Computed values

- strontium zinc oxide (Pna21): HSE06 computed least direct gap 3.63 eV, computed band gap with spin-orbit coupling 3.63 eV; vs experiment: SrZnO2 (Pnma): band gap = 3.95 eV (nanostructure, optical absorption edge)